formula	space group	system	theory	result	observed
AuK3Si3Ge	No. 31	-	DFT (PBEsol)	conduction-band effective mass 0.63 m0	-
fluorite-type CoSi2	Fm-3m	(111) surface, 9.2 Å film	RPBE	work function Φ 5.06 eV	CoSi2 (Fm-3m): work function 4.77 eV (photoemission in ultrahigh vacuum)
hafnium oxysulfide (HfOS)	No. 198	-	DFT (PBEsol)	lattice parameter a 5.648 Å; mass density 8.354 g/cm3; average nearest-neighbor distance 2.233 Å; min. internuclear distance 2.064 Å	a = 5.682 Å (single crystal, X-ray diffraction)
Sr2ZrTiO6 (strontium zirconium titanium oxide)	No. 87	Cl on the O site (6-fold site), 1-in-18 replacement	r2SCAN meta-GGA	lattice parameter a 5.658 Å; lattice constant c 8.416 Å; average distance from the dopant site to its 2 nearest neighbors 2.447 Å; change in average atomic volume 4.006 %	-
Zr3Ti4N7 (zirconium titanium nitride)	No. 12	-	DFT (PBEsol)	lattice parameter a 10.25 Å; b-axis lattice constant 3.088 Å; lattice constant c 9.286 Å	-
SnSi2Ge3	No. 156	In on the Si site (site 2 of 2), 1-in-8 replacement	DFT-LDA	ΔE_sub 0.45 eV	-
γ-TaNO(001)	-	thickness t = 12.8 Å	MACE-MPA-0 (machine-learned potential)	γ_surf 0.97 J/m^2	-
Hg2Cd4S5Se	No. 8	Cl on the S site (site 1 of 5), 1-in-15 replacement	DFT (PBEsol)	lattice parameter a 15.47 Å; b-axis lattice constant 4.193 Å; lattice constant c 9.949 Å; average distance from the dopant site to its 4 nearest neighbors 2.827 Å; change in average atomic volume 1.867 %	-
Ga3InSe2S2	No. 6	2D sheet, 1-layer slab	HSE06@PBE	computed direct gap Eg,dir 2.875 eV	-
KLiTa2O6 (potassium lithium tantalum oxide)	No. 146	-	PW91	computed largest spacing between adjacent energy levels near the Fermi level 2.564 eV; computed gap between the highest occupied and lowest unoccupied levels 2.564 eV	-
CaMgO4 (calcium magnesium oxide)	No. 14	(001) surface, thickness t = 7.7 Å	HSE06@PBE	electron affinity χ 1.10 eV	-
NaCl-type indium monoselenide(110)	-	thickness t = 10.5 Å	DFT (PBE)	density of states within about 0.2 eV of the Fermi energy 0.400 states/eV per atom	-